First-principles data

BiPdY4 (P2_1/m) | r²SCAN | states at Fermi level with spin-orbit coupling 0.74 per eV per atom
Ag4Te3 (Fd-3m) | r²SCAN+rVV10 | plasma frequency 1.93 eV | rms Fermi velocity 4.69 ×10⁵ m/s | resistivity times mean free path 67.9 ×10⁻¹⁶ Ω m²
In3Zn2Sr (C2/m) | r²SCAN | reflectance (450 nm) 66 % | reflectance (550 nm) 68 % | reflectance (633 nm) 67 % | reflectance (650 nm) 67 %
YPtAl2 (Pnma) | r²SCAN | resistivity times mean free path along worst axis 50.0 ×10⁻¹⁶ Ω m²
2H-AgNiO2 (P63/mmc) | r²SCAN+U | permittivity at 633 nm (ε1) 2.4 | permittivity at 633 nm (ε2) 5.5
Sn5RhCa (P4/mmm) | r²SCAN | volume 24.3 Å³ per atom
Cu3Ni12Fe (P4/mmm) | r²SCAN | site moments (Fe) 3.13 μB
CsPbHoCl6 (P312) | r²SCAN+rVV10 shifted to the HSE06 gap (remark: 4f levels left out) | onset of direct absorption at 1 per μm 5.67 eV | theoretical onset above band gap 0.11 eV | onset of direct absorption at 10 per μm 5.72 eV | direct absorption at 589 nm 0.00 per μm | efficiency of an ideal solar cell 0.5 μm thick by direct absorption 0.0 %
C4H8Cl2GeO2 (C2/c) | r²SCAN+rVV10 | electrons per atom (filled shells, C 2p) 2.7 | band centre from the valence band top (filled shells, C 2p) -5.57 eV | electrons per atom (filled shells, O 2p) 4.5 | band centre from the valence band top (filled shells, O 2p) -4.58 eV | electrons per atom (filled shells, Cl 3p) 5.4 | band centre from the valence band top (filled shells, Cl 3p) -2.02 eV
Cd(OH)2 (Cm) | HSE | theoretical least direct gap 3.54 eV | theoretical band gap with spin-orbit coupling 3.41 eV [experiment: Cd(OH)2 (P-3m1): band gap = 4.45 eV (nanostructure, 40 nm, optical absorption)]
C11H10N4 (P-1) | r²SCAN+rVV10 | mean electron mass 2.00 electron masses
silver gallium telluride (AgGaTe2) (P2_1/c) | r²SCAN+rVV10 shifted to the HSE06 gap | theoretical onset above band gap 0.14 eV | onset of direct absorption at 10 per μm 2.02 eV | direct absorption at 589 nm 13 per μm | efficiency of an ideal solar cell 0.5 μm thick by direct absorption 29.0 %
FeRh4Ga5 (P4/mmm) | r²SCAN | states at the Fermi level 0.28 per eV per atom
PtFe2 (Pnma) | r²SCAN | states at the Fermi level 0.54 per eV per atom
RuRbAsO6 (P312) | r²SCAN | nearest neighbours (As–O) 1.85 Å | nearest neighbours (Ru–O) 1.90 Å | nearest neighbours (Rb–O) 2.93 Å
Ga3Ir4Fe (P4/mmm) | r²SCAN | density 15.6 g/cm³
SrBON (P2_1/c) | r²SCAN | elastic constant (C11) 147 GPa | elastic constant (C12) 64.6 GPa | elastic constant (C13) 74.0 GPa | elastic constant (C22) 214 GPa | elastic constant (C23) 45.9 GPa | elastic constant (C33) 106 GPa
SnIn2Ir (Cmcm) | r²SCAN | interband ε2 (0.5 eV) 26 | interband ε2 (0.75 eV) 37 | interband ε2 (1 eV) 52 | interband ε2 (1.25 eV) 37 | interband ε2 (1.5 eV) 31 | interband ε2 (2 eV) 25
AlPdMg2Ba (P4/mmm) | r²SCAN | states at the Fermi level 0.26 per eV per atom
Mn4WNb (P-3m1) | r²SCAN | largest spin moment within a sphere 2.86 μB
WTa3 (Pm-3n) | r²SCAN | permittivity at 633 nm (ε1) 0.77 | permittivity at 633 nm (ε2) 26
Sc6Ge2TeS3 (C2/m) | r²SCAN | elastic constant (C44) 74.0 GPa | elastic constant (C55) 49.6 GPa | elastic constant (C66) 49.3 GPa | elastic constant (C15) 10.2 GPa | elastic constant (C25) -7.7 GPa | elastic constant (C35) -6.1 GPa
K3Ac2PuS6 (C2/m) | r²SCAN+rVV10 shifted to the HSE06 gap | refractive index at long wavelengths 2.00 | electronic permittivity 4.00 | refractive index at 589 nm 2.06 | birefringence at long wavelengths 0.111 | birefringence at 589 nm 0.130 | Abbe number 24
TiCu3Cs2F12 (P2_1/c) | r²SCAN | distance to the next valence band of its spin 0.00 eV